rocksalt CdO / r2SCAN+rVV10 / formation energy -1.3 eV per atom [expt.: formation enthalpy -258.2 kJ/mol, or -1.338 eV/atom (fcc, 298 K)]
La5Si3Br [P6_3/mcm] / r2SCAN+rVV10 / formation energy -1.0 eV per atom
Ti-Zn compound Ti3Zn [Pm-3m] / r2SCAN / formation energy -0.1 eV per atom
CrB-type YSi / r2SCAN / formation energy -0.9 eV per atom [expt.: formation enthalpy -135 kJ/mol (298 K)]
titanium vanadium carbide TiV2C [P4/nmm] / r2SCAN / formation energy -0.5 eV per atom
iridium beryllium silicide Ir4Be3Si [I4/mmm] / r2SCAN / formation energy -0.7 eV per atom
neodymium platinum silicide Nd2PtSi3 [Fmmm] / PBEsol / formation energy -1.0 eV per atom
SiN2 [Pa-3] / r2SCAN / formation energy -0.6 eV per atom
L12 VCo3 / PBEsol / formation energy -0.2 eV per atom
TaNbCH [P3m1] / r2SCAN / formation energy -0.6 eV per atom
Zn5Si2O8(O2) [P4_2/ncm] / r2SCAN / formation energy -1.9 eV per atom
manganese iron silicide Mn2Fe3Si [P4mm] / r2SCAN / formation energy -0.1 eV per atom
FeB-type YPt / r2SCAN / formation energy -1.4 eV per atom [expt.: formation enthalpy -208 kJ/mol (powder, direct synthesis calorimetry at 1473 K)]
zinc gallium tantalum nitride Zn2GaTaN4 [I-42m] / r2SCAN / formation energy -0.7 eV per atom
ilmenite-type CaPbO3 / r2SCAN / formation energy -2.0 eV per atom
Ta3WCN3 [Pmm2] / r2SCAN / formation energy -1.0 eV per atom
Ta4CN [P312] / r2SCAN+rVV10 / formation energy -0.9 eV per atom